Cd3S2Se (I-4m2) | DFT-PBEsol | mean atomic volume: 25.9 Å³/atom
C (R-3m), (0001) biaxial strain, ε = -2% | GFN1-xTB (tight binding) | mean atomic volume: 8.4 Å³/atom; vs measured: unstrained C (Fd-3m): volume 5.67 Å³/atom (303 K, diffraction)
Ag2O3 (Pn-3m) | DFT-r2SCAN | mean atomic volume: 12.7 Å³/atom; vs measured: Ag2O3 (Fdd2): volume 12.36 Å³/atom (diffraction)
In4Se3S (P3m1) | MACE-MPA-0+D3(BJ) (machine-learned potential) | mean atomic volume: 29.6 Å³/atom
Hf2TiCrN4 (P2/m) | MACE-MPA-0 (machine-learned potential) | mean atomic volume: 10.4 Å³/atom
cadmoselite (CdSe) | PET-OMat-S (machine-learned potential) | mean atomic volume: 29.9 Å³/atom; vs measured: volume 28.05 Å³/atom (diffraction)
WC-type TaAs | revTPSS | mean atomic volume: 17.1 Å³/atom
MgZnSi2As4 (I-4), under uniaxial strain of -2.4% in the [110] direction | DFT-r2SCAN | mean atomic volume: 22.2 Å³/atom
Li2ScCoF7 (Imma) | PBE+U | mean atomic volume: 12.8 Å³/atom
InGaAsSb (P3m1), under 1.5 GPa | PET-MAD-S 1.6 (machine-learned potential) | mean atomic volume: 27.9 Å³/atom
SnSi11 (C222), under 3 GPa | DFT-r2SCAN | mean atomic volume: 15.9 Å³/atom
Ti3VO6 (Cmmm) | PBE+U | mean atomic volume: 11.2 Å³/atom
1T-HfSe2 (P-3m1), -1% biaxial strain in the (0001) plane | DFT (LDA) | mean atomic volume: 23.0 Å³/atom
LaIrSi3 (I4mm) | DFT (LDA) | mean atomic volume: 17.5 Å³/atom; vs measured: volume 17.99 Å³/atom (diffraction)
Mn2Nb2VO8 (C2/c) | PBE+U | mean atomic volume: 12.2 Å³/atom
Pb6C5Ge (P31m) | DFT-PBE | mean atomic volume: 21.1 Å³/atom
T1-Mo5Si3, (110) biaxial strain, ε = +1.5% | DFT-PBEsol | mean atomic volume: 14.3 Å³/atom; vs measured: unstrained Mo5Si3 (I4/mcm): volume 14.17 Å³/atom (diffraction)
TaCl5 (P21/c) | PBE+D3(BJ) (remark: doubtful) | mean atomic volume: 29.6 Å³/atom; vs measured: TaCl5 (C2/m): volume 26.38 Å³/atom (193 K, diffraction)
Hg (P6/mmm), under uniaxial strain of -0.8% in the [0001] direction | DFT-PBE | mean atomic volume: 29.4 Å³/atom; vs measured: unstrained Hg (P21/c): volume 45.13 Å³/atom (diffraction)
Y3C2Br (P-3m1), (0001) biaxial strain, ε = +0.75% | PET-OMat-S (machine-learned potential) | mean atomic volume: 20.0 Å³/atom
CuSnZn2O4 (C2/m), (001) biaxial strain, ε = +1.5% | PET-OMat-S (machine-learned potential) | mean atomic volume: 13.6 Å³/atom
ScNi2 (Fd-3m), -0.5% biaxial strain in the (001) plane | DFT-PBE | mean atomic volume: 13.7 Å³/atom; vs measured: unstrained ScNi2 (Fd-3m): volume 13.84 Å³/atom (diffraction)
SiGe5N8 (Pm) | CHGNet 0.3.0 (machine-learned potential) | mean atomic volume: 12.4 Å³/atom
Sc7AlN8 (C2/m), under uniaxial strain of +1.5% in the [010] direction | DFT-PBEsol | mean atomic volume: 10.9 Å³/atom
GeZr2SiO8 (Cmm2), Cmm2-ordered, unlike-pair fraction 60% | rigid-ion Morse (force field) | mean atomic volume: 10.8 Å³/atom
Cd (Fm-3m) | AM05 | mean atomic volume: 20.8 Å³/atom; vs measured: Cd (P63/mmc): volume 21.59 Å³/atom (diffraction)
YScO3 (R32) | MACE-MPA-0+D3(BJ) (machine-learned potential) | mean atomic volume: 13.2 Å³/atom
InGa6YN8 (P-42m) | DFT-PBE | mean atomic volume: 13.0 Å³/atom
WMoO6 (P4/mmm), under 7.5 GPa | PET-MAD-S 1.6 (machine-learned potential) | mean atomic volume: 13.2 Å³/atom
2H-LiNbS2 (P63/mmc), under 2 GPa | DFT-PBE | mean atomic volume: 15.5 Å³/atom; vs measured: LiNbS2 (P63/mmc) at ambient pressure: volume 15.49 Å³/atom (diffraction)
ZrTiN2 (P-3m1) | MACE-MPA-0 (machine-learned potential) | mean atomic volume: 11.2 Å³/atom
MgZnO2 (Cm), under uniaxial strain of +2.4% in the [010] direction | SevenNet-0 (machine-learned potential) | mean atomic volume: 12.4 Å³/atom